Computed values

We ran r²SCAN, against HSE06's band edges on the Zr_{Ta} defect in tetragonal IrTaO4 [I41md] and found that its acceptor charge transition level referenced to the VBM is 0.27 eV and its ionisation energy of the defect's deepest level with respect to the closer band edge is 0.27 eV. When NbSiAs2Te [P3m1] is calculated with r²SCAN+rVV10 (remark: the magnetic order is undecided), the maximum magnetic moment on an individual atom is 0.54 μ_B, the spontaneous magnetization is 0.09 T, the magnitude of the spin polarisation of the Fermi-level density of states is 23 % and the min(E_non-FM) − EFM is 1 meV per magnetic atom. We ran r²SCAN+rVV10 on monoclinic Pd4Pb4GeAs [Cm] and found that its ΔEf is -0.3 eV/atom. When the (110) surface of LaRhP [I41md] is calculated with r²SCAN+rVV10, the work function φ is 3.5 eV. We ran r²SCAN+U on triclinic FeAsO4 [P-1] and found that its atomic volume is 13 Å³ per atom. In experiments on FeAsO4 (P21/c), the volume is 12.36 Å³/atom (diffraction). We ran r2SCAN on tetragonal Ru2ZrSb [I4/mmm] (remark: the magnetic order is undecided) and found that its maximum magnetic moment on an individual atom is 0.53 μ_B, its spontaneous magnetization is 0.17 T, its magnitude of the spin polarisation of the Fermi-level density of states is 100 % and its min(E_non-FM) − EFM is 3 meV per magnetic atom. We ran r2SCAN on orthorhombic BaAuSi [Immm] and found that its ΔEf is -0.7 eV/atom. When CuGaSe2 doped to 10^16 cm⁻³ with zinc, grown at 950 °C in 10^−2 bar of hydrogen with anion and copper shares of 1 and 1 respectively, and subsequently annealed at 400 °C is calculated with VASP (PBEsol), the supersaturation (μ − μ_sat) is -1.45 eV. When rhombohedral Li11Ir7Pt4Ga22 [R-3m] is calculated with r2SCAN, the magnetic moment per atom is 0.0 μ_B/atom. We ran PBE on cubic ThIr [Pm-3m] and found that its magnetic moment per atom is 0.0 μ_B/atom. When a (11-26) slab of rhombohedral CdUO4 is calculated with band alignment in G0W0 (on r²SCAN's bands), the G0W0 ionization potential of the most stable surface is 8.19 eV and the electron affinity from one-shot GW is 4.04 eV. We ran PBE on the NC-Si(NH)-O-Si-Cl dimer configuration at ε = −1% and found that its E_strain + E_steric is 1.25 eV per dimer and its ionization potential (IP) is 6.89 eV. When Li2Ba2P [R-3m] is calculated with r2SCAN, the ΔEf is -0.6 eV/atom. When orthorhombic YScGe3S [Cmcm] is calculated with r2SCAN, the magnetic moment per atom is 0.0 μ_B/atom. When AgCdSb2O7 [P-4m2] is calculated with r2SCAN, the crystallographic density Dx is 7.04 g/cm^3, the energy above the convex hull of competing phases is 9 meV per atom and the cohesive energy is 3.92 eV/atom. We ran PBE on a (100) slab of triclinic Cs7Li2Si2O8 [P-1] and found that its work function φ is 1.8 eV. When hexagonal LaCoNi3Zn [P-6m2] is calculated with r2SCAN, the magnetic moment per atom is 0.3 μ_B/atom. We ran VASP (PBE, initial state) on H3C–Si(NH)–O–Si(O)–OCH3 dimers at +2% strain and found that its N 1s chemical shift is -0.87 eV and its Si 2p core-level shift of the right atom is 0.86 eV. When orthorhombic RaSrNi2Si2 [Pcca] is calculated with r2SCAN, the crystallographic density Dx is 5.68 g/cm^3, the energy above the convex hull of competing phases is 12 meV per atom, the cohesive energy is 4.13 eV/atom and the DOS at the Fermi level is 0.71 per eV per atom. When tetragonal ZrIr4PtAl2 [P4/mmm] is calculated with r2SCAN, the atomic volume is 15 Å³ per atom. We ran r2SCAN on NaCl-type LaS and found that its crystallographic density Dx is 5.56 g/cm^3, its cohesive energy is 5.88 eV/atom and its DOS at the Fermi level is 0.586 per eV per atom. When it is measured, the density is 5660 kg/m³ and the cohesive energy is 281.16 kcal/mol. We ran PBEsol on tetragonal CeZrSb [P4/nmm] and found that its non-f band gap (PBEsol, valence from the Hubbard-I limit) is 0.0 eV. When a (110) slab of cubic NaBaPt [F-43m] is calculated with PBE, the γ_surf is 0.4 J/m2. When rhombohedral InSe is calculated with r²SCAN+rVV10, the computed VBM–CBM gap is 0.8 eV. Experimentally, InSe (R3m) has a band gap of 1.25 eV (γ, single crystal, 298 K, PL peak energy, exfoliated multilayer flake about 20 nm thick, photoluminescence). When the (10-17) surface of Ba2PbB6O12 [R-3] is calculated with r²SCAN+rVV10, the γ_surf is 0.5 J/m2. When a (001) slab of tetragonal BaTh3Au2 [P4/mmm] (different surface termination) is calculated with r2SCAN, the γ_surf is 1.0 J/m2. We ran r2SCAN on monoclinic KCu4AsS4 [P21] and found that its ΔEf is -0.5 eV/atom. When LaMgSi [P4/nmm] is calculated with r2SCAN, the atomic volume is 24 Å³ per atom. We ran r2SCAN on CdHfO3 [R-3] and found that its Eb (hydrogenic donor) is 33.30 meV, its aB* of a hydrogen-like donor is 14.0 angstrom and its effective static dielectric constant seen by a point charge is 15.2. When Rb4Li2BiSb [Pmma] is calculated with HSE06+D3, the atomic volume is 35 Å³ per atom. We ran r2SCAN on rhombohedral YSCl [R-3m] and found that its atomic volume is 24 Å³ per atom. We ran r2SCAN on cubic K2SnWO6 [Fm-3m] and found that its magnetic moment per atom is 0.0 μ_B/atom.